First-principles data

Crystal, Symmetry, System, Functional, Remark, Result, measured
W8CoNiSi2, P422, -4.5% biaxial strain in the (001) plane, DFT (PBEsol), -, average volume per atom 13 Å³/atom, -
ScSbSe₂Te, -, two-dimensional structure, RPBE, -, calculated minimum direct band gap 1.356 eV, -
platinum ditelluride (PtTe₂), -, "two-dimensional structure, biaxial in-plane strain ε = +4%", DFT (PBEsol), without LO-TO splitting, highest optical phonon frequency at Γ 172 cm-1, -
InAl2As3, P3m1, on the lattice of InAl2Sb3, DFT (PBEsol), -, elastic stiffness c44 24.13 GPa; ν_H 0.019; v_L (polycrystal) 3.842 km/s; polycrystalline shear wave velocity 2.690 km/s; Debye temperature from elastic constants 276.8 K, -
GeCrTe₃, -, "two-dimensional structure, biaxial in-plane strain ε = +1.2%", DFT-LDA, -, EA 4.9 eV, -
SbAuPdSn, P3m1, -, DFT (PBEsol), without LO-TO splitting, highest optical phonon frequency at Γ 187 cm-1, -
alpha-quartz SiO2, P3221, -2% biaxial strain in the (0001) plane, DFT (PBEsol), without LO-TO splitting, highest optical phonon frequency at Γ 1135 cm-1, "unstrained SiO2 (P3221): highest zone-centre phonon = 1157 cm⁻¹ (1.5 K, infrared reflectivity fit)"
PdAu, Imm2, -, WC, "doubtful: the average over energy may be far from the value at the Fermi level itself, and can even change the other way", D(E) averaged from about 0.4 eV below to about 0.4 eV above E_F 0.731 states/eV per atom, -